Compound & Space group & Case & Functional & Remark & top zone-centre optical mode [cm-1] & experiment \\
\hline
BCT-ZnO & - & - & PET-OMat-S (machine-learned potential) & without LO-TO splitting & 553 & ZnO (P63mc): highest zone-centre phonon = 551.7 cm⁻¹ (single crystal, 10 K, inelastic neutron scattering) \\
WMoO6 & Amm2 & +2% biaxial strain in the (001) plane & PBEsol & without LO-TO splitting & 907 & - \\
HfSiN$_{2}$ & P4/mmm & - & PET-OMat-S (machine-learned potential) & without LO-TO splitting & 498 & - \\
CdI2-type MgBr$_{2}$ & - & - & PBE+D3(BJ) & without LO-TO splitting & 304 & - \\
KO$_{3}$Br & R3m & - & r2SCAN+D3(BJ) & without LO-TO splitting & 802 & - \\
ZnBe$_{3}$O$_{4}$ & I$\bar{4}$2m & +1.5% biaxial strain in the (001) plane, other dimensions held & PBEsol & without LO-TO splitting & 757 & - \\
TiZr$_{3}$Se$_{8}$ & Amm2 & - & SevenNet-l3i5 (machine-learned potential) & doubtful: it relaxed to a cell whose proportions differ from the given one's by over 8%; without LO-TO splitting & 296 & - \\
HfPbN$_{2}$ & P3m1 & - & PET-MAD-S 1.6+D3(BJ) (machine-learned potential) & without LO-TO splitting & 721 & - \\
CsHgSb & P63/mmc & - & r²SCAN & without LO-TO splitting & 117 & - \\
WC-type TaAs & - & -3% biaxial strain in the (0001) plane & PBE & without LO-TO splitting & 241 & TaAs (I41md): highest zone-centre phonon = 261 cm⁻¹ (at room temperature, by polarised Raman scattering, on a single crystal) \\
PbFe$_{4}$Ti$_{2}$C & R$\bar{3}$m & - & PET-OMat-S (machine-learned potential) & without LO-TO splitting & 717 & - \\
SrLaZnSbO6 & F-43m & - & MACE-MPA-0+D3(BJ) (machine-learned potential) & without LO-TO splitting & 780 & - \\